Simulation summary

crystal & space group & method & magnetization M [μ_B/atom] & measured \\
\hline
NiFe & P$\bar{6}$m2, no. 187 & GGA-PBEsol & 1.5 & NiFe (alloy, Fm-3m): saturation moment per atom 1.64 μB (magnetic induction) \\